DFT results

compound  space group  system  functional  remark  result  observed
monoclinic nickel gallium sulfide (NiGa2S4)  C2/m, no. 12  [010] axis strained uniaxially by -3%  r2SCAN+rVV10  -  volume 19 Å³/atom  -
tetragonal Cu2Ge4TiV  P4mm, no. 99  -  DFT-PBEsol  -  lowest optical phonon at the zone centre (negative if imaginary) 99.43 cm⁻¹; resistivity from phonons at 300 K (in the basal plane) 27.00 μΩ cm; resistivity from phonons at 300 K (along c) 67.36 μΩ cm; electron-phonon coupling constant λ 0.192; electrons' mean free path at 300 K 10.50 nm  -
orthorhombic AsIn4NP2  Pmm2, no. 25  -  vdW-DF2  -  volume 27 Å³/atom  -
rhombohedral GeSi3  R-3, no. 148  (0001) biaxial strain, ε = +1%  DFT-r2SCAN  -  volume 19 Å³/atom  -
trigonal Ba2CaSe3  P-3m1, no. 164  -  DFT (LDA)  -  mean electron effective mass 0.37 m_e  -
orthorhombic Al2As3BiGa2  Fmm2, no. 42  -  SCAN  doubtful: it includes the strain energy of another functional's geometry  formation energy -0.3 eV/atom  -
tetragonal GeSn4Te5  I4, no. 79  +2.25% [100]/[001] shear strain  DFT-r2SCAN  -  energy relative to the unstrained cell -1.841 meV/atom; shear stress -0.108 GPa  -
rhombohedral AlAs2Ga2Sb5  R3m, no. 160  -  MACE-MPA-0 (machine-learned potential)  -  lowest optical phonon at the zone centre (negative if imaginary) 28.53 cm⁻¹  -
tetragonal GaLi2Te4Y  I-4, no. 82  -  PET-OMat-S (machine-learned potential)  -  elastic constant C44 9.34 GPa; Poisson's ratio (Hill average) 0.359; longitudinal speed of sound in a polycrystal 2.820 km/s; transverse speed of sound in a polycrystal 1.322 km/s; elastic Debye temperature 136.4 K  -
tetragonal Ti4W  I4/m, no. 87  -  DFT-PBEsol  -  volume 16 Å³/atom  -
cubic Al2CuRu  Fm-3m, no. 225  -  r2SCAN+SOC  -  calculated band gap 0.0 eV  -
monoclinic Ag2Se4SiZn  Pc, no. 7  -  DFT-PBEsol  -  elastic Debye temperature 214.1 K  -
periclase (magnesia)  -  -  GW (G0W0@LDA)  -  calculated band gap 7.5 eV  band gap = 7.83 eV (rock salt)
rhombohedral AsGa3InP3  R3m, no. 160  -  GW (G0W0@HSE06)  -  calculated smallest direct gap 1.443 eV  -
Sr2Mn2OSe2F2  I4/mmm  at 12 GPa  DFT-PBEsol  -  spin polarisation near the Fermi level -15.56 %; largest spin moment on one atom 2.353 μB  -
tetragonal Cd2Si2Sr  I4/mmm, no. 139  -  WC  -  density of states within about 0.2 eV of the Fermi level 0.286 states/eV per atom  -